Calculated properties

cubic CsO4Cl, -0.5% [110] uniaxial strain
functional: MACE-MPA-0+D3(BJ) (machine-learned potential)
cell volume per atom: 21.0 A^3/atom
lab value: unstrained CsO4Cl (F-43m): volume 21.01 Å³/atom (diffraction)

TiNb3Co8 [P-4m2]
functional: MACE-MPA-0 (machine-learned potential)
lowest ω_opt(Γ) (< 0 if imaginary): 66.73 cm-1

C15 NaPt2
functional: PBE
cell volume per atom: 18.1 A^3/atom
lab value: volume 17.45 Å³/atom (diffraction)

Li2VBiO6 [R3]
functional: mBJ
remark: doubtful
CBM effective mass: 1.06 mₑ

Ti2WGe6 [C222], (001) biaxial strain, ε = -3%
functional: r²SCAN
cell volume per atom: 14.7 A^3/atom

B13C2 [R-3m]
functional: RPBE
density of states within about 0.4 eV of the Fermi energy: 0.209 states/eV per atom

VNiSi [F-43m]
functional: SCAN
remark: doubtful: it includes the strain energy of another functional's geometry
ΔEf: -0.39 eV/atom

Sr3HfTi2O9 [P4/mmm], (100) biaxial strain, ε = -1%
functional: PBEsol
cell volume per atom: 12.3 A^3/atom